1. Nb3Rh2Bi2 in I4/mmm: r2SCAN+rVV10 volume per atom 20.6 Å³/atom
2. CePd2Ga3 in P6/mmm: r²SCAN (remark: the magnetic order is undecided) net magnetization 0.00 μB/atom
3. triclinic K12VO17P3 in P1, spin-paired calculation: r²SCAN mass density 2.64 g/cm³, cohesive energy (E_coh) 4.52 eV/atom
4. monoclinic Zn2IrNi2 in C2/m: r²SCAN enthalpy of formation -0.12 eV/atom
5. monoclinic NiNb3Si3 in C2/m: r²SCAN volume per atom 14.8 Å³/atom
6. Ru: the Ru(0001) surface with 1 C and 1 O added, structure 004673: r²SCAN energy relative to the initial configuration -1.29 eV
7. Pt/Rh(111) (ε = +1%, T = 25 °C, p = 10 Pa): RPBE lowest ΔE for place exchange with the second layer 0.43 eV, E_act for O + H 0.86 eV, barrier for the reaction of OH with atomic hydrogen 0.23 eV
8. tetragonal Ga3Ta5 in I4/mcm: r²SCAN enthalpy of formation -0.33 eV/atom; vs lab value: formation enthalpy = -226.4 kJ/mol, or -0.2933 eV/atom (powder, direct synthesis calorimetry at 1373 K)
9. GaP, doped with 10^17.25 cm⁻³ Be, grown at 850 °C with anion share 0.2: HSE (33% exact exchange) defect energies in mass action log10 of the p-type carrier density in 1/cm³ 17.22, dopant supersaturation -0.692 eV
10. thallium in copper at −1.5 GPa and 237 °C: VASP (PBE) (remark: positive pressure is hydrostatic tension) E_bind(sol–vac) 0.409 eV, relaxation volume V_rel of the solute atom 13.7 Å3, solute diffusion activation energy 1.53 eV, log10 of the solute diffusion coefficient in cm²/s -17.22
11. rhombohedral Sc3LuN4 in R-3m: HSE calculated minimum direct band gap 1.85 eV
12. La2Pt8B8H in P-1, no spin: r²SCAN mass density 12.66 g/cm³, cohesive energy (E_coh) 6.01 eV/atom, N(EF) 0.286 per eV per atom
13. cubic Hg3O2F2 in I213: r2SCAN+rVV10 net magnetization 0.00 μB/atom
14. H|Ge1Si1|F with 6×10¹² holes per cm²: our DFT code (LDA, rigid bands) ΔEg (Stark) 0 meV
15. orthorhombic HgSc4Si4 in Pmmn: r²SCAN mass density 4.92 g/cm³, cohesive energy (E_coh) 4.66 eV/atom, N(EF) 0.445 per eV per atom
16. HF/TFA (180 °C, 3000 Pa): our DFT code (PBE-D3) (remark: the pressure is the additive's, beside 1,000 Pa of HF) helper TS energy on nitride -0.64 eV, fraction of the nitride etch rate due to the additive 0.97, additive-assisted transition-state energy on oxide 0.03 eV, log₁₀(selectivity for nitride) 5.85
17. hexagonal Cu2Ni3Ca in P6/mmm: r²SCAN mass density 6.90 g/cm³, energy above the lowest-energy combination of other phases 11 meV per atom, cohesive energy (E_coh) 4.06 eV/atom, N(EF) 0.71 per eV per atom
18. cubic CuPt3B in Pm-3m, (1 0 0) surface, alt. termination: r²SCAN γ_surf 1.10 J m⁻²
19. rhombohedral AlNaS2 in R-3m, H in an interstitial position: the study of a defect (r2SCAN, against HSE06's band edges) ΔHf of the defect at EF = E_VBM + Eg/2 in its most favorable growth limit 1.88 eV
20. NV⁻ in 3C-SiC with side C+C and back Sn at (+2, +0.6, 0)% strain: r2SCAN energies of spin-polarised determinants singlet energy relative to the triplet 0.027 eV
21. Si: silicon with 2 Pt and 2 H added, in charge state −2, structure 2c0b57: r²SCAN energy relative to the initial configuration -0.39 eV
22. orthorhombic PtLuCa in Cmcm, (0 1 0) surface: r2SCAN+rVV10 γ_surf 0.57 J m⁻²
23. rhombohedral Pd3Ba in R-3m: r²SCAN mass density 9.28 g/cm³, energy above the lowest-energy combination of other phases -2 meV per atom, cohesive energy (E_coh) 4.09 eV/atom, N(EF) 0.76 per eV per atom
24. trigonal ordered Cs0.6Li0.4YO2 in P3m1: r²SCAN mass density 5.14 g/cm³, energy above the lowest-energy combination of other phases 50 meV per atom, cohesive energy (E_coh) 5.67 eV/atom
25. silicon containing 10^18.7 boron atoms per cm³ and grown at 900 °C: VASP (PBEsol) (remark: in holes, at the solubility limit) log10 of the doping limit in cm⁻³ 19.70
26. Cs2NaAlCl6 in Fm-3m: r2SCAN+rVV10 enthalpy of formation -2.19 eV/atom
27. cubic Sn4Ir4Ba3 in I-43m, (1 1 0) surface: r2SCAN+rVV10 γ_surf 1.13 J m⁻²
28. monoclinic TiBiO3Cl in C2/m, (0 0 1) surface: HSE06, with the vacuum from r2SCAN+rVV10 HSE06 ionization potential 7.57 eV, hybrid-functional (HSE06) electron affinity at the most stable facet 3.79 eV
29. monoclinic TaTe2 in C2/m: r2SCAN+rVV10 net magnetization 0.00 μB/atom
30. SiO2: α-quartz with 1 N and 1 O added, in charge state −2, structure 25f4a2: r²SCAN energy relative to the initial configuration -0.68 eV
31. AlGeSe in R-3m: HSE calculated bandgap energy 1.32 eV
32. orthorhombic AgPd2Na2 in Immm: r²SCAN net magnetization 0.00 μB/atom